Computed values

MnP-type PdSi, (100) slab, slab thickness = 16.6 Å
functional: PBEsol
E_vac − E_F: 4.98 eV

orthorhombic GeSc₂SeTe₃ [Imm2]
functional: r2SCAN+rVV10
volume per atom: 27.4 Å^3/atom

hexagonal PtRu [P6̄m2], (112̄0) slab, slab thickness = 6.8 Å
functional: LDA
remark: doubtful: it includes the strain energy of another functional's geometry
surface formation energy: 2.87 J/m^2

rhombohedral ordered NiHf₀.₅Ti₀.₅O₃ [R3], point defect Sb_{Ni} (site 2 of 2), 1-in-8 replacement
functional: revPBE
net spin magnetization integrated over the cell: 13 μB
largest atomic spin magnetic moment: 1.546 μB

monoclinic Nb₄Ta₂AsP₅ [Cm], neutral point defect Nb_{Ta} (site 2 of 2), 36 atoms/cell
functional: PBE
mean outward displacement of first-shell atoms from the defect site: -0.001 Å
largest host-atom relaxation distance: 0.005 Å

epsilon-SnAg₃, (100) slab, slab thickness = 4.8 Å
functional: PBE
remark: doubtful: it includes the strain energy of another functional's geometry
surface formation energy: 0.51 J/m^2

M-NbYO₄, point defect N_{O} (3-fold site), 12.5% N doping
functional: PBEsol
net spin magnetization integrated over the cell: 1 μB
largest atomic spin magnetic moment: 0.510 μB

rhombohedral GeSb₂Se₂Te₂ [R3m]
functional: r2SCAN
hole effective mass (harmonic mean over directions): 0.779 m_e

hexagonal LaLu [P6̄m2], (112̄0) slab, slab thickness = 10.6 Å
functional: r2SCAN
surface formation energy: 0.89 J/m^2

cubic Si [Ia3̄], (001) slab, H-terminated 13.3 Å slab
functional: HSE03
theoretical smallest valence-to-conduction band gap at the same k-point: 0.478 eV
observed: bulk Si (Ia-3): band gap 0.03 eV (far-infrared transmission)

Hf4S3Te3Se2, sheet
functional: r2SCAN
E_vac − E_F: 4.95 eV

SnSi2Ge3 [P3m1], (11-20) surface, 4.0 Å film, hydrogen-capped
functional: HSE06
theoretical bandgap: 2.74 eV